First-principles data

## BN (#187), two-dimensional structure, 1 layer
non-SCC DFTB+LJ (tight binding) results
calculated smallest direct gap: 3.928 eV
experiment: BN (hexagonal layered, P63/mmc): smallest direct gap = 6.36 eV (film, 300 K, photocurrent excitation spectroscopy)

## Ge2Si (#12)
DFT-PBEsol results
calculated electronic band gap: 0.42 eV

## MgZn2O3 (P3m1), (11-20) surface, 8.1 Å film
PBE+D3(BJ) results
calculated electronic band gap: 1.71 eV
experiment: MgZn2O3 (alloy, P63mc): band gap = 3.99 eV (film, optical transmission)

## SrAg2 (Imma)
DFT-PBE results
electronic DOS in a window of about ±0.2 eV centered on the Fermi energy: 0.366 states/eV per atom

## MgRuSn4 (#140), Cd replacing Mg, 1 in 4
DFT (r2SCAN) results
remark: doubtful: it includes the strain energy of another functional's geometry
energy of substitution: 0.81 eV

## Th3B2C3 (#10), (110)-oriented surface, 10.4 Å film
DFT (r2SCAN) results
calculated electronic band gap: 0.00 eV

## Na2Se2S (Cmc21)
DFT-PBEsol results
atomic volume: 23.0 A^3/atom

## TiMo (#65)
MACE-MPA-0 (machine-learned potential) results
atomic volume: 16.0 A^3/atom

## khatyrkite (Al2Cu), neutral Cu vacancy defect, 24-atom cell
DFT-PBEsol results
electronic DOS in a window of about ±0.4 eV centered on the Fermi energy: 0.364 states/eV per atom

## SnO2, thin film exposing the (100) face, about 7 Å thick
PBE0@PBE results
ionization potential: 9.61 eV

## VTiCN (#160), (11-20)-oriented surface, 8.8 Å film
PET-OMat-S (machine-learned potential) results
surface energy γ: 2.54 J m-2

## ordered Sn0.25Ge0.75O2 (#65), neutral O vacancy defect (site 2 of 3), 24-atom cell, from the pure elements
DFT-PBEsol results
formation energy E_f: 4.18 eV

## Mg2CdZnO4 (#6), neutral O vacancy defect (next to 1 Cd, 1 Mg and 2 Zn), 32-atom cell
DFT-PBE results
calculated largest eigenvalue gap in the neighborhood of the Fermi level: 1.666 eV
calculated E_LUMO − E_HOMO: 1.666 eV

## SrBaNb2O6 (#123), F replacing O (site 2 of 2), 16.7% F
DFT (r2SCAN) results
electronic DOS in a window of about ±0.4 eV centered on the Fermi energy: 0.350 states/eV per atom

## InAlAsSb (Pmm2), neutral As-on-In antisite, 32-atom cell
PBEsol+D3 results
calculated largest eigenvalue gap in the neighborhood of the Fermi level: 0.263 eV
calculated E_LUMO − E_HOMO: 0.263 eV

## Hf2S2SeTe (#6)
optB88-vdW results
electronic DOS in a window of about ±0.4 eV centered on the Fermi energy: 0.295 states/eV per atom

## GeSb2Se2Te2 (#160), neutral Te vacancy defect (next to 3 Ge and 3 Sb), 28-atom cell, from the pure elements
SCAN results
remark: doubtful: it includes the strain energy of another functional's geometry
formation energy E_f: 1.52 eV

## Sb2S3 (R-3m), As substituting for S (3-fold site), 1 in 21
rev-vdW-DF2 results
energy of substitution: 1.12 eV

## W2Mo (#139), (001)-oriented surface, 14.2 Å film
DFT-PBEsol results
electronic DOS in a window of about ±0.2 eV centered on the Fermi energy: 0.811 states/eV per atom

## WTaSeTe3 (#6)
WC results
atomic volume: 24.4 A^3/atom

## Sn2CdSeTe2 (P3m1), Cl substituting for Se, 1 in 4
DFT (r2SCAN) results
unit cell dimension a: 4.360 angstrom
unit cell dimension c: 10.73 angstrom
average distance from the dopant site to its 6 nearest neighbors: 3.079 angstrom
change in average atomic volume: 0.512 %

## B2 TmZn, (110)-oriented surface, 4.9 Å film
WC results
net spin moment: 0.59 μ_B/atom

## vacancy-ordered double perovskite Cs2PbCl6, (111)-oriented surface, 18.8 Å film
DFT-PBE results
surface energy γ: 0.05 J m-2

## YSc2N3 (#139)
AM05 results
formation energy: -2.07 eV/atom

## AuAlTe2 (#160), (11-20)-oriented surface, 4.5 Å film
vdW-DF-cx results
CBM depth below vacuum: 3.34 eV

## ordered Mg0.5Zn0.5O (#12), (010)-oriented surface, 4.5 Å film
rigid-ion Morse (force field) results
surface energy γ: 2.02 J m-2

## Nb2C, thin film exposing the (10-10) face, about 8 Å thick, with Mo for the outermost Nb
DFT-PBEsol results
electronic DOS in a window of about ±0.2 eV centered on the Fermi energy: 0.785 states/eV per atom

## HfGeO4 (Cmmm), neutral Hf vacancy, under -0.8% of biaxial strain in the (010) plane (on the ordered crystal's own axes), 24-atom cell
DFT-PBEsol results
remark: doubtful: the moment doesn't fit the electron count, so bands are partly filled on this k-mesh
total spin moment per cell: 3.54 Bohr magnetons
largest single-site spin moment (m_max): 0.467 Bohr magnetons

## rutile IrO2
BLYP results
calculated electronic band gap: 0.00 eV
experiment: band gap = 0 eV (rutile, metallic, no gap)

## covellite CuS (P63/mmc), (0001) surface, 5.4 Å film
DFT-PBE results
electronic DOS in a window of about ±0.2 eV centered on the Fermi energy: 0.541 states/eV per atom

## Ta3CN2 (#155), neutral N vacancy defect, 24-atom cell
DFT-PBEsol results
electronic DOS in a window of about ±0.4 eV centered on the Fermi energy: 0.412 states/eV per atom

## ordered Hf0.5Ti0.5Si2 (#22), (110)-oriented surface, 6.4 Å film
DFT-PBE results
mean nearest-neighbor separation: 2.479 angstrom
distance between the top and bottom atomic planes of the slab: 5.738 angstrom
smallest interatomic separation: 2.385 angstrom